{"formula": "LaTiSbO6", "sg": "P312", "xc": "HSE06 hybrid DFT", "theoretical least direct gap [eV]": 4.88, "density [g/cm³]": 5.51, "energy above competing phases [meV/atom]": -13}
{"formula": "CsBeF3", "sg": "Cmc21", "xc": "r²SCAN0", "theoretical least direct gap [eV]": 10.22, "density [g/cm³]": 3.64, "energy above competing phases [meV/atom]": -2}
{"formula": "B1 Cs1 O6 Si2", "sg": "Cc", "xc": "HSE06 hybrid DFT", "theoretical least direct gap [eV]": 5.81}
{"formula": "Sb1 Si1 Te3", "sg": "R-3", "xc": "HSE06 hybrid DFT", "theoretical least direct gap [eV]": 0.92, "measured": "band gap = 0.6 eV (powder, optical absorption edge)"}
{"formula": "(C4H8O2)(Cl2)", "sg": "C2/m", "xc": "r2SCAN meta-GGA", "theoretical least direct gap [eV]": 2.52}
{"formula": "Cs2 F6 Hg1 Mg1", "sg": "P4/mmm", "xc": "HSE06 hybrid DFT", "theoretical least direct gap [eV]": 4.90}
{"formula": "Br1 F6 O1 V1", "sg": "P-1", "xc": "HSE06 hybrid DFT", "theoretical least direct gap [eV]": 4.40}
{"formula": "Cd1 Pb1 Po2", "sg": "P3m1", "xc": "HSE06 hybrid DFT", "theoretical least direct gap [eV]": 1.12}
{"formula": "H1 Te2 V1", "sg": "P63/mmc", "xc": "HSE06 hybrid DFT", "theoretical least direct gap [eV]": 1.76}
{"formula": "Na3 O8 V2 Y1", "sg": "P-3m1", "xc": "r²SCAN+rVV10", "theoretical least direct gap [eV]": 3.85}
{"formula": "Au1 Nb1 O4 Tl2", "sg": "Amm2", "xc": "HSE06 hybrid DFT", "theoretical least direct gap [eV]": 2.37}
{"formula": "P2 S6 Sn2", "sg": "R-3", "xc": "r²SCAN+rVV10", "theoretical least direct gap [eV]": 1.93}
{"formula": "Pb1 Se1", "sg": "R3m", "xc": "DFT (PBE)", "theoretical least direct gap [eV]": 1.59, "measured": "Pb1 Se1 (rocksalt, Fm-3m): smallest direct gap = 0.29 eV (300 K)"}
{"formula": "Li4Si3O8", "sg": "P-4", "xc": "HSE06 hybrid DFT", "theoretical least direct gap [eV]": 7.47}
{"formula": "F4 Ga1 V1", "sg": "C2/m", "xc": "HSE06 hybrid DFT", "theoretical least direct gap [eV]": 3.53}
{"formula": "RbLiI2", "sg": "I-42d", "xc": "HSE06 hybrid DFT", "theoretical least direct gap [eV]": 4.37}
{"formula": "Ba2HfSnO6", "sg": "P-3m1", "xc": "HSE06 hybrid DFT", "theoretical least direct gap [eV]": 5.62, "theoretical band gap with spin-orbit coupling [eV]": 5.63, "density [g/cm³]": 7.47, "energy above competing phases [meV/atom]": 53}
{"formula": "In3 N5 Sn1 Zn1", "sg": "Cm", "xc": "HSE06 hybrid DFT", "theoretical least direct gap [eV]": 0.32}
{"formula": "Co1 Ni1 O5 P1", "sg": "C2/c", "xc": "r2SCAN meta-GGA", "theoretical least direct gap [eV]": 0.73}
{"formula": "monoclinic Ba2BiTaO6", "xc": "r²SCANh", "theoretical least direct gap [eV]": 3.54, "density [g/cm³]": 8.06, "energy above competing phases [meV/atom]": 15, "measured": "Ba2BiTaO6 (R-3): band gap = 3.2 eV (film, 40 nm, optical absorption)"}
{"formula": "F4 Ga1 Tl1", "sg": "P4/mbm", "xc": "HSEsol", "theoretical least direct gap [eV]": 5.41, "theoretical band gap with spin-orbit coupling [eV]": 5.14, "density [g/cm³]": 6.65, "energy above competing phases [meV/atom]": 9}
{"formula": "Cs2CuAlF6", "sg": "Fm-3m", "xc": "HSE06 hybrid DFT", "theoretical least direct gap [eV]": 4.17}
{"formula": "F6 Li1 Mn2", "sg": "P321", "xc": "r²SCAN+U", "theoretical least direct gap [eV]": 0.45}
{"formula": "Cr1 O6 P2", "sg": "C2", "xc": "r²SCAN+U", "theoretical least direct gap [eV]": 3.48}
{"formula": "GdAlWO6", "sg": "Pna21", "xc": "r²SCAN+U", "theoretical least direct gap [eV]": 3.97}
{"formula": "Ag2CdI4", "sg": "I-42m", "xc": "HSEsol", "theoretical least direct gap [eV]": 2.82, "density [g/cm³]": 5.31, "energy above competing phases [meV/atom]": -2}
{"formula": "Mg1 O6 Rb2 Te2", "sg": "R-3m", "xc": "HSE06 hybrid DFT", "theoretical least direct gap [eV]": 5.15}
{"formula": "ferroelectric KDP (KH2PO4)", "xc": "HSE06 hybrid DFT", "theoretical least direct gap [eV]": 7.42, "measured": "KH2PO4 (I-42d): band gap = 6.95 eV (298 K)"}
{"formula": "As1 F6 Rb1", "sg": "R-3", "xc": "HSE06 hybrid DFT", "theoretical least direct gap [eV]": 8.35}
{"formula": "Ag1 Bi2 K1 Te4", "sg": "R-3m", "xc": "HSE06 hybrid DFT", "theoretical least direct gap [eV]": 1.42}
{"formula": "anatase HfO2", "xc": "r²SCANh", "theoretical least direct gap [eV]": 6.19, "density [g/cm³]": 8.35, "measured": "HfO2 (monoclinic, P21/c): smallest direct gap = 5.61 eV (powder, 300 K, diffuse reflectance); HfO2 (phase not stated): density = 10.108 g/cm³ (X-ray diffraction)"}
{"formula": "Eu1 F6 K1 La1", "sg": "P-6", "xc": "r2SCAN meta-GGA", "theoretical least direct gap [eV]": 0.68}